Calculated properties

When alpha-Ga2O3 (R-3c) (+2% uniaxial strain along [0001]) is calculated with r2SCAN, the mean ε_trans is -0.452 %.
When Be3 Se4 Zn1 (P-43m, cubic) is calculated with HSE06+D3(BJ), the calculated min. direct gap is 3.622 eV.
When Cd1 N2 Rb1 Y1 (Ima2, orthorhombic) is calculated with HSE06, the calculated energy band gap is 1.10 eV.
When ferberite (iron tungstate) (+1.6% uniaxial strain along [001], other dimensions held) is calculated with PBE, the electronic DOS in a window of about ±0.4 eV centered on the Fermi energy is 0.459 states/eV per atom, the spin polarization near the Fermi level is -99.82 %, the largest local magnetic moment (spin contribution) is 3.579 Bohr magnetons, the energy relative to the unstrained structure is 2.093 meV/atom and the uniaxial stress (tension positive) is 4.144 GPa. Experiment gives unstrained FeWO4 (P2/c) an ordered moment of 4.75 μB (for Fe, 30 K, neutron powder diffraction).
When Cd1 I6 Pb2 (P3m1, trigonal) is calculated with PBE+D3(BJ), the ΔHf is -0.91 eV atom⁻¹.
We ran LAK on Mg4 Si3 Sr1 (P4/mmm, tetragonal) and found that its calculated energy band gap is 0.00 eV.
When B2 TiRu (Pm-3m) is calculated with PBE (remark: without LO-TO splitting), the highest-frequency Γ mode without LO–TO splitting is 220 cm-1.
When Mo1 O9 W2 (Cmmm, orthorhombic) (+2% biaxial strain in the (010) plane) is calculated with HSE06@PBE, the calculated min. direct gap is 2.488 eV.
When ordered Ba0.5Sr0.5GeO3 (P4/mmm, tetragonal) is calculated with PBE (remark: without LO-TO splitting), the highest-frequency Γ mode without LO–TO splitting is 617 cm-1.
We ran WC on ordered SrZr0.5Ti0.5O3 (P4/mmm, tetragonal) (remark: doubtful) and found that its reciprocal of the direction-averaged inverse hole effective mass is 1.262 m₀.
When Li6NiCl8 (Fm-3m) is calculated with PBE, the Poisson's ratio (Voigt–Reuss–Hill average) is 0.252, the longitudinal sound speed in the polycrystalline material is 4.742 km/s, the transverse sound velocity vt of the polycrystalline aggregate is 2.731 km/s and the Debye temperature from elastic wave velocities is 344.1 K.
We ran r2SCAN on Co3 Mo1 Nb1 Ru3 (Pm, monoclinic) and found that its calculated energy band gap is 0.00 eV.
When Br1 N1 Zn2 (P3m1, trigonal) (on the lattice of Zn2NI) is calculated with PBE+rVV10L, the frequency of the lowest Γ-point optical mode (negative values denote imaginary frequencies) is 66.00 cm-1.
When O5 Sb1 Ta1 (P2/m, monoclinic) is calculated with r2SCAN, the ΔHf is -2.25 eV atom⁻¹.
When an atomically thin sheet of indium(III) telluride (In2Te3) (on the lattice of Sb2Te3) is calculated with PBE, the VBM depth below vacuum is 4.85 eV.
We ran PBE on an atomically thin sheet of tin monoxide (SnO) (+2.25% uniaxial strain in its plane, at right angles to a shortest lattice vector, other dimensions held) and found that its VBM depth below vacuum is 5.27 eV.
We ran r2SCAN on gamma-copper iodide (-2.25% biaxial strain in the (111) plane) and found that its calculated energy band gap is 1.65 eV. In the lab, unstrained CuI (F-43m) shows a band gap of 2.95 eV (298 K).
We ran PET-MAD-S 1.6 (machine-learned potential) on Br4 In1 Na1 (R-3m, rhombohedral) (remark: without LO-TO splitting) and found that its highest-frequency Γ mode without LO–TO splitting is 247 cm-1.
We ran PET-OMAD-S (machine-learned potential) on Ga2 In3 N6 Y1 (Amm2, orthorhombic) and found that its ΔHf is -0.22 eV atom⁻¹.
We ran PBEsol on Ge5SiN8 (I-4) (+1.2% biaxial strain in the (001) plane) and found that its calculated min. direct gap is 2.158 eV.
We ran AM05 on NiH (Fm-3m) and found that its bulk modulus K is 219 GPa. Experiment gives it a bulk modulus of 191 GPa (gamma2, fcc metal lattice with octahedral H (rocksalt), powder, 300 K, x-ray diffraction equation of state).
We ran SevenNet-l3i5 (machine-learned potential) on bcc Fe (Im-3m) and found that its average volume per atom is 11.5 Å³/atom. In experiments on Fe (Im-3m), the volume is 11.70 Å³/atom (8 K, diffraction).
When Al2 As1 Ga2 N3 (Pm, monoclinic) is calculated with PBEsol, the average volume per atom is 13.4 Å³/atom.
We ran EAM (force field) on ordered Zr0.5Ti0.5Cu (P4mm, tetragonal) and found that its elastic tensor component C44 is 75.58 GPa.
When Cd1 Nb1 O7 V1 Zn1 (P1, triclinic) (-3% biaxial strain in the (001) plane, other dimensions held) is calculated with CHGNet 0.3.0 (machine-learned potential), the energy relative to the unstrained structure is 13.30 meV/atom and the direction-averaged in-plane stress σip (positive for tension) is -4.710 GPa.
When 1T-TiSSe is calculated with rev-vdW-DF2, the bulk modulus K is 38 GPa.
We ran LDA on Pd2AgLi (Fm-3m) and found that its calculated energy band gap is 0.00 eV.
When ordered Hf0.5Zr0.5SiO4 (C222, orthorhombic) is calculated with PBE (remark: doubtful), the reciprocal of the direction-averaged inverse hole effective mass is 5.385 m₀.
We ran PBEsol on pyrochlore yttrium hafnate (-3% biaxial strain in the (001) plane, other dimensions held) and found that its energy relative to the unstrained structure is 34.32 meV/atom and its direction-averaged in-plane stress σip (positive for tension) is -14.93 GPa.
When ordered Cd0.25Zn0.75S (Pm, monoclinic) is calculated with PBE, the calculated min. direct gap is 1.815 eV. Experimentally, Cd0.25Zn0.75S (alloy, P63mc) has a band gap of 3.2 eV (film, optical absorption).
When Pb2FeTeO6 (Fm-3m) is calculated with WC, the largest local magnetic moment (spin contribution) is 3.508 Bohr magnetons.
We ran LDA on ordered Ta0.2Nb0.8N (P-6m2, hexagonal) and found that its electronic DOS in a window of about ±0.2 eV centered on the Fermi energy is 0.104 states/eV per atom.